First-principles data

When wurtzite GaP (P63mc) (-0.75% biaxial strain in the (0001) plane) is calculated with PET-OMAD-S (machine-learned potential), the mean atomic volume is 19.9 Å³/atom. Experimentally, unstrained GaP (F-43m) has a volume of 20.24 Å³/atom (diffraction). We ran PET-OMat-S (machine-learned potential) on AuCu2I3 (P3m1) (uniaxially strained by -1.2% along [11-20]) and found that its mean atomic volume is 29.9 Å³/atom. When TaTiNb2Cu4 (P4mm) (under an applied pressure of 4 GPa) is calculated with PBEsol, the mean atomic volume is 14.3 Å³/atom. We ran RPBE on HfSiO4 (I-4m2) (+1.5% biaxial strain in the (001) plane) and found that its mean atomic volume is 12.0 Å³/atom. Measurements on unstrained HfSiO4 (I41/amd) find a volume of 10.73 Å³/atom (diffraction). When Cu2InAlO4 (C2/m) is calculated with SevenNet-0 (machine-learned potential), the mean atomic volume is 12.3 Å³/atom. When NbWMo (P3m1) (under an applied pressure of 2 GPa) is calculated with PBEsol, the mean atomic volume is 16.0 Å³/atom. When Be12Mn (I4/mmm) is calculated with SevenNet-0 (machine-learned potential), the mean atomic volume is 8.1 Å³/atom. When NaLuS2 (R-3m) is calculated with PET-OMat-S (machine-learned potential), the mean atomic volume is 22.0 Å³/atom. When it is measured, the volume is 21.49 Å³/atom (293 K, diffraction). We ran PET-OMAD-S (machine-learned potential) on Sb2WS6 (Aea2) and found that its mean atomic volume is 22.9 Å³/atom. When BaAs2 (P6/mmm) is calculated with PW91, the mean atomic volume is 29.0 Å³/atom. In experiments on BaAs2 (Pc), the volume is 28.99 Å³/atom (diffraction). When NbRuAl2 (I-4m2) is calculated with PBE, the mean atomic volume is 15.3 Å³/atom. We ran r²SCAN on Ru9Pt (P-6m2) (under an applied pressure of 3 GPa) and found that its mean atomic volume is 13.6 Å³/atom. We ran PBEsol on MnSnNSb (P3m1) and found that its mean atomic volume is 20.1 Å³/atom. We ran LDA on PdAu (R-3m) and found that its mean atomic volume is 15.3 Å³/atom. We ran LDA on CdZnW2O8 (P2) (uniaxially strained by -1.5% along [010]) and found that its mean atomic volume is 11.4 Å³/atom. When AlSb (F-43m) (+3% biaxial strain in the (111) plane) is calculated with PBEsol, the mean atomic volume is 30.6 Å³/atom. Experiment gives unstrained AlSb (F-43m) a volume of 28.86 Å³/atom (diffraction). We ran PBE on La2HfN2Se2 (P-6m2) and found that its mean atomic volume is 21.6 Å³/atom. When Ag4TiS4 (I-42m) is calculated with MACE-MPA-0 (machine-learned potential), the mean atomic volume is 22.7 Å³/atom. We ran LDA on In4NAs3 (Pmm2) (under biaxial strain of +1% in the (010) plane) and found that its mean atomic volume is 24.1 Å³/atom. When ceria (CeO2) (Fm-3m) (+4.5% uniaxial strain along [111]) is calculated with r²SCAN, the mean atomic volume is 13.6 Å³/atom. When unstrained CeO2 (Fm-3m) is measured, the volume is 13.18 Å³/atom (298 K, diffraction). When layered LiCoO2 (R-3m) is calculated with PBEsol, the mean atomic volume is 7.9 Å³/atom. Experiment gives it a volume of 8.04 Å³/atom (298 K, diffraction). When MnPt6Ni5 (P4/mmm) (under biaxial strain of +1% in the (001) plane) is calculated with PET-OMat-S (machine-learned potential), the mean atomic volume is 13.4 Å³/atom. We ran PET-OMat-S (machine-learned potential) on Zr2CSi (Pmmn) and found that its mean atomic volume is 16.2 Å³/atom. We ran SevenNet-l3i5 (machine-learned potential) on TaTi3Si4 (Pmmm) and found that its mean atomic volume is 15.1 Å³/atom.